Computed values

Sc3GaO [Pmmm] was studied in r²SCAN+D3(BJ)-ATM, where its cell volume per atom equals 16.6 Å3/atom.
Within HSE12s, Nb3In [P4/mmm] is found to have a cell volume per atom of 18.7 Å3/atom. In the lab, Nb3In (Pm-3n) shows a volume of 18.64 Å³/atom (diffraction).
Within HSE, ordered Hf0.5Zr0.5Al2 [F-43m] is found to have a cell volume per atom of 17.4 Å3/atom.
Within rMS-RPBEl, ordered GaAs0.25Sb0.75 [Pmm2] is found to have a cell volume per atom of 27.9 Å3/atom.
Within LDA, BiSbSeTe2 [R-3m] is found to have a cell volume per atom of 30.3 Å3/atom.
Within SevenNet-l3i5 (machine-learned potential), PdSiTe [F-43m] is found to have a cell volume per atom of 22.1 Å3/atom.
Ti2TaMoNb2C6 [C2] was studied in HSE, where its cell volume per atom equals 10.5 Å3/atom.
Within HSE, CoNiGe2Si2 [R-3m] is found to have a cell volume per atom of 13.6 Å3/atom.
ZnSe [R3m] ((0001) plane strained biaxially by +1%) was studied in PET-OMat-S (machine-learned potential), where its cell volume per atom equals 24.0 Å3/atom. Experiment gives unstrained ZnSe (F-43m) a volume of 22.55 Å³/atom (diffraction).
Within PET-OMAD-S+D3(BJ) (machine-learned potential), NOClF4 [I4cm] (under an applied pressure of 3 GPa) is found to have a cell volume per atom of 12.7 Å3/atom.
Within GGA-PBEsol, Ta3Pd2 [I4/mmm] (+1% biaxial strain in the (001) plane) is found to have a cell volume per atom of 16.5 Å3/atom.
CaTlInBr3Cl [Cm] was studied in PET-OMAD-S (machine-learned potential), where its cell volume per atom equals 32.7 Å3/atom.
Ti2Ru3In [P4/mmm] was studied in HSE, where its cell volume per atom equals 14.9 Å3/atom.
KNaTl2I4 [P2/m] was studied in SevenNet-l3i5 (machine-learned potential), where its cell volume per atom equals 42.8 Å3/atom.
Within HSE, Rh3CuAl4 [P4/mmm] is found to have a cell volume per atom of 13.1 Å3/atom.
Within r²SCAN, ZnPb2Br5Cl [Cm] is found to have a cell volume per atom of 31.1 Å3/atom.